Calculated properties

GaB2As3 (Imm2), +1% biaxial strain in the (001) plane | GW (G0W0@PBEsol) | computed smallest direct gap: 1.387 eV
tetragonal SnO₂ (P4₂/nmc) | RPBE | computed smallest direct gap: 1.171 eV [observed: SnO2 (P42/mnm): band gap 3.6 eV (300 K, optical)]
tetragonal Sn₂PbBaO₆ (P4/mmm) | DFT-PBEsol | computed smallest direct gap: 1.876 eV
Lu2CdSe4 (Fd-3m), +1% biaxial strain in the (110) plane | HSE06@PBE | computed smallest direct gap: 1.417 eV
cubic Ge₂SnTiO₆ (Fm-3m), at 3 GPa | hybrid DFT (HSE06) | computed smallest direct gap: 3.191 eV
cubic HfPbO₃ (Pm-3m) | hybrid DFT (HSE06) | computed smallest direct gap: 3.530 eV [observed: HfPbO3 (perovskite, Pbam): band gap 3.4 eV (optical measurement)]
Na3Li2F5 (I4/mmm) | hybrid DFT (HSE06) | computed smallest direct gap: 8.732 eV
monoclinic VBiMgO₅ (P2₁/c), +2.4% biaxial strain in the (001) plane, other dimensions held | DFT (r2SCAN) | computed smallest direct gap: 3.444 eV
LiBiZr2Se6 (Pmm2), at 1 GPa | PBE0 | computed smallest direct gap: 2.385 eV
W2PtS4Se2 (Cm) | PBE+D3(BJ) (remark: doubtful: the gap is so narrow that the bands may be crossed or inverted) | computed smallest direct gap: 0.379 eV
cubic Cs₃Sb, +2.4% uniaxial strain along [110] | HSE06@PBE | computed smallest direct gap: 1.778 eV [observed: unstrained Cs3Sb (alloy, Fd-3m): band gap 1.6 eV (300 K)]
smithsonite (ZnCO3) (R-3c), -1.2% uniaxial strain along [0001] | GLLB-SC | computed smallest direct gap: 7.191 eV
ordered GeS₀.₅Se₀.₅, nanosheet, +1% uniaxial strain along a shortest lattice vector | hybrid DFT (HSE06) | computed smallest direct gap: 1.496 eV
tetragonal ordered Hf₀.₇₅Zr₀.₂₅O₂ (P-42m), -1.5% biaxial strain in the (001) plane | DFT-PBE | computed smallest direct gap: 4.609 eV
Ca2MgH4Sb2O10 (P-1), on the lattice of Ca2MgH4P2O10 | DFT (r2SCAN) | computed smallest direct gap: 3.318 eV
PbTiO3 (Pm-3m), on the lattice of PbHfO3 | GW (G0W0@PBE) | computed smallest direct gap: 2.709 eV
tetragonal BTiN₂Cl (I-4m2), on the lattice of BZrN2Cl | HSEsol | computed smallest direct gap: 2.037 eV
orthorhombic Ti₂N₂O (Cmc2₁) | GW (G0W0@PBE) | computed smallest direct gap: 3.480 eV
half-Heusler NiScSb | hybrid DFT (HSE06) | computed smallest direct gap: 1.581 eV
rhombohedral In₂S₃ (R-3m) | HSE06@PBE | computed smallest direct gap: 1.718 eV [observed: In2S3 (β, I41/amd): smallest direct gap 2.0 eV (300 K, optical)]
rhombohedral InY₄N₅ (R-3m), on the lattice of Sc4InN5 | DFT-PBEsol | computed smallest direct gap: 0.595 eV
tetragonal SnTiBa₂O₆ (P4/mmm) | hybrid DFT (HSE06) | computed smallest direct gap: 4.095 eV
orthorhombic Li₈SiGeO₈ (Amm2), +0.5% uniaxial strain along [010] | hybrid DFT (HSE06) | computed smallest direct gap: 6.290 eV
rock-salt CsCl | GW (G0W0@PBE) | computed smallest direct gap: 7.497 eV [observed: CsCl (Pm-3m): band gap 8.2 eV]
hexagonal ordered Sn₀.₅Si₀.₅O₂ (P6₃mc), on the lattice of GeSiO4 | HSE03 | computed smallest direct gap: 5.782 eV
hexagonal La₂O₃, +2% uniaxial strain along [11-20] | GW (G0W0@PBE) | computed smallest direct gap: 5.273 eV [observed: La2O3 (C-form, Ia-3): optical gap 5.6 eV (film, onset of strong absorption, UV absorption edge)]
tetragonal GaInTl₂Se₄ (I-42m), +4.5% uniaxial strain along [001] | GW (G0W0@PBE) | computed smallest direct gap: 1.536 eV
monoclinic Ge₆SeTe₅ (Cm) | HSE06@PBE | computed smallest direct gap: 1.012 eV
CsRbO (F-43m), -1.5% biaxial strain in the (001) plane, other dimensions held | DFT-PBE | computed smallest direct gap: 2.256 eV
hexagonal ordered Ge₁.₅Sn₁.₅N₄ (P-6), +2.4% biaxial strain in the (0001) plane, other dimensions held | HSE06@PBE | computed smallest direct gap: 1.302 eV
orthorhombic SnSi₂O₆ (C222) | HSE06@PBE | computed smallest direct gap: 5.000 eV
zinc-blende ZnS | GW (G0W0@PBEsol) | computed smallest direct gap: 3.334 eV [observed: band gap 3.7 eV (zinc blende)]